| compound | space group | case | experimental value | functional | remark | result |
|---|---|---|---|---|---|---|
| zirconium tantalum tin selenide ZrTaSnSe6 | P3m1 | +1% uniaxial strain along [11-20], other dimensions held | - | LDA | - | density of states N(E) averaged over approximately E_F ± 0.2 eV 0.316 states/eV per atom |
| titanium molybdenum selenide TiMoSe4 | P-6m2 | +2.25% shear strain between [0001] and [11-20] | - | GFN1-xTB (tight binding) | doubtful: it relaxed to a cell whose proportions differ from the given one's by over 8% | density of states N(E) averaged over approximately E_F ± 0.2 eV 0.325 states/eV per atom; strain-induced change in total energy -0.098 meV per atom; shearing stress -0.076 GPa |
| TiNbGe2 | Cmmm | +2.4% shear strain between [010] and [001] | - | GGA-PBEsol | - | density of states N(E) averaged over approximately E_F ± 0.2 eV 0.536 states/eV per atom; strain-induced change in total energy 0.948 meV per atom; shearing stress 0.823 GPa |
| Ti3CN2 | P-3m1 | - | - | r²SCAN | - | density of states N(E) averaged over approximately E_F ± 0.2 eV 0.369 states/eV per atom |
| intermetallic TaTi3 | Fm-3m | - | - | GGA-PBE | - | density of states N(E) averaged over approximately E_F ± 0.2 eV 1.988 states/eV per atom; avg. Fermi velocity v_F 2.667 10⁵ m/s; spin polarization ratio near the Fermi energy 11.27 %; largest local magnetic moment (spin contribution) 0.552 μB; G_H 18.78 GPa; isotropic Young's modulus in the Voigt–Reuss–Hill (VRH) scheme 53.64 GPa |
| BaNi2PAs | P4mm | +1.6% uniaxial strain along [110] | - | GGA-PBE | - | density of states N(E) averaged over approximately E_F ± 0.2 eV 0.779 states/eV per atom; spin polarization ratio near the Fermi energy -41.78 %; largest local magnetic moment (spin contribution) 0.200 μB; strain-induced change in total energy 0.867 meV per atom; longitudinal stress in uniaxial tension (+) or compression (−) 0.932 GPa |
| TaVSe2S2 | - | sheet, on the lattice of TaSnSe2S2 | - | PW91 | - | density of states N(E) averaged over approximately E_F ± 0.2 eV 0.653 states/eV per atom; spin polarization ratio near the Fermi energy 84.56 %; largest local magnetic moment (spin contribution) 1.660 μB |
| TiWS3Se | P3m1 | -0.75% biaxial strain in the (0001) plane | - | GFN1-xTB (tight binding) | - | density of states N(E) averaged over approximately E_F ± 0.2 eV 0.449 states/eV per atom; strain-induced change in total energy 1.241 meV per atom; mean in-plane stress σ_∥ (positive = tensile) -1.525 GPa |
| ruthenium nickel germanide RuNiGe2 | P4/mmm | +1.8% shear strain between [110] and [001] | - | GGA-PBEsol | - | density of states N(E) averaged over approximately E_F ± 0.2 eV 0.497 states/eV per atom; avg. Fermi velocity v_F 4.279 10⁵ m/s; strain-induced change in total energy 0.431 meV per atom; shearing stress 0.665 GPa |
| Nb2SiC | P4/mmm | +2% biaxial strain in the (001) plane, other dimensions held | - | GGA-PBEsol | - | density of states N(E) averaged over approximately E_F ± 0.2 eV 0.555 states/eV per atom; avg. Fermi velocity v_F 5.436 10⁵ m/s; strain-induced change in total energy 17.98 meV per atom; mean in-plane stress σ_∥ (positive = tensile) 9.856 GPa |
| lanthanum titanium trioxide | P3m1 | - | LaTiO3 (orthorhombically distorted perovskite, Pnma): ordered moment = 0.46 μB (for Ti, neutron scattering) | GGA-PBE | - | density of states N(E) averaged over approximately E_F ± 0.2 eV 0.474 states/eV per atom; spin polarization ratio near the Fermi energy 96.75 %; largest local magnetic moment (spin contribution) 0.867 μB |
| Ta2WMo2 | I4mm | -1.5% biaxial strain in the (001) plane | - | r²SCAN | - | density of states N(E) averaged over approximately E_F ± 0.2 eV 0.478 states/eV per atom |
| Ag3In4Sn | Pm | +1% uniaxial strain along [001] | - | LDA | - | density of states N(E) averaged over approximately E_F ± 0.2 eV 0.357 states/eV per atom; longitudinal stress in uniaxial tension (+) or compression (−) 0.335 GPa |
| intermetallic PdAuSn8 | C222 | - | - | WC | doubtful | density of states N(E) averaged over approximately E_F ± 0.2 eV 0.409 states/eV per atom |
| MnCuZnAl | P4mm | at 8 GPa | - | LDA | - | density of states N(E) averaged over approximately E_F ± 0.2 eV 0.440 states/eV per atom; avg. Fermi velocity v_F 4.209 10⁵ m/s; spin polarization ratio near the Fermi energy -26.45 %; largest local magnetic moment (spin contribution) 2.154 μB |
| Ba2Rh2N3F3 | Fmm2 | - | - | r²SCAN | - | density of states N(E) averaged over approximately E_F ± 0.2 eV 0.404 states/eV per atom |
| lanthanum gold gallium antimonide La2Au4GaSb | R-3m | +2.4% biaxial strain in the (10-10) plane, other dimensions held | - | GGA-PBEsol | doubtful | density of states N(E) averaged over approximately E_F ± 0.2 eV 0.426 states/eV per atom |
| HfTa2MoC4 | R3m | - | - | r2SCAN+rVV10 | - | density of states N(E) averaged over approximately E_F ± 0.2 eV 0.310 states/eV per atom |
| cubic SrVO3 | Pm-3m | - | - | GGA-PBEsol | - | density of states N(E) averaged over approximately E_F ± 0.2 eV 0.311 states/eV per atom; largest local magnetic moment (spin contribution) 0.000 μB |
| Li2Cu2MoS4 | I-42m | - | - | GGA-PBEsol | - | density of states N(E) averaged over approximately E_F ± 0.2 eV 0.421 states/eV per atom; spin polarization ratio near the Fermi energy 65.63 %; largest local magnetic moment (spin contribution) 1.176 μB |
| titanium(IV) selenide | - | two-dimensional structure | - | GGA-PBEsol | - | density of states N(E) averaged over approximately E_F ± 0.2 eV 0.308 states/eV per atom; in-plane ⟨Y_2D⟩ 61.73 N/m |
| PbSiGe2 | P-4m2 | +1.2% uniaxial strain along [100] | - | GGA-PBEsol | doubtful | density of states N(E) averaged over approximately E_F ± 0.2 eV 0.098 states/eV per atom |
| tungsten vanadium oxide WVO4 | P-6m2 | - | - | PBE+D3(BJ) | - | density of states N(E) averaged over approximately E_F ± 0.2 eV 0.311 states/eV per atom; spin polarization ratio near the Fermi energy -61.16 %; largest local magnetic moment (spin contribution) 0.548 μB |
| intermetallic LiIn3 | Pm-3m | - | - | PBEsol+D3(BJ) | - | density of states N(E) averaged over approximately E_F ± 0.2 eV 0.372 states/eV per atom |
| L12 TiZn3 | Pm-3m | - | - | WC | - | density of states N(E) averaged over approximately E_F ± 0.2 eV 0.779 states/eV per atom; avg. Fermi velocity v_F 3.574 10⁵ m/s |
| intermetallic PtInTl | F-43m | on the lattice of PtInAl | - | GGA-PBEsol | - | density of states N(E) averaged over approximately E_F ± 0.2 eV 0.340 states/eV per atom; avg. Fermi velocity v_F 12.17 10⁵ m/s |
| PtZn3SiS2 | R-3m | - | - | LDA | - | density of states N(E) averaged over approximately E_F ± 0.2 eV 0.485 states/eV per atom |
| MnP-type nickel monosilicide | - | +2% biaxial strain in the (001) plane | - | GGA-PBEsol | - | density of states N(E) averaged over approximately E_F ± 0.2 eV 0.254 states/eV per atom; strain-induced change in total energy 9.976 meV per atom; mean in-plane stress σ_∥ (positive = tensile) 6.041 GPa |
| Si2HfMo2N5 | R3m | on the lattice of Si2VMo2N5 | - | r²SCAN | - | density of states N(E) averaged over approximately E_F ± 0.2 eV 0.287 states/eV per atom |
| tantalum monoarsenide | P63/mmc | - | - | GGA-PBEsol | - | density of states N(E) averaged over approximately E_F ± 0.2 eV 0.286 states/eV per atom; G_H 111.2 GPa; isotropic Young's modulus in the Voigt–Reuss–Hill (VRH) scheme 278.5 GPa; energy difference ΔE with respect to the I41md phase 80.10 meV per atom |
| titanium molybdenum nitride TiMoN2 | P-6m2 | - | - | PBE+D2 | - | density of states N(E) averaged over approximately E_F ± 0.2 eV 0.336 states/eV per atom; avg. Fermi velocity v_F 2.127 10⁵ m/s |
| intermetallic PtNi5 | Pmmm | - | - | GGA-PBEsol | - | density of states N(E) averaged over approximately E_F ± 0.2 eV 1.685 states/eV per atom; spin polarization ratio near the Fermi energy -75.97 %; largest local magnetic moment (spin contribution) 0.685 μB |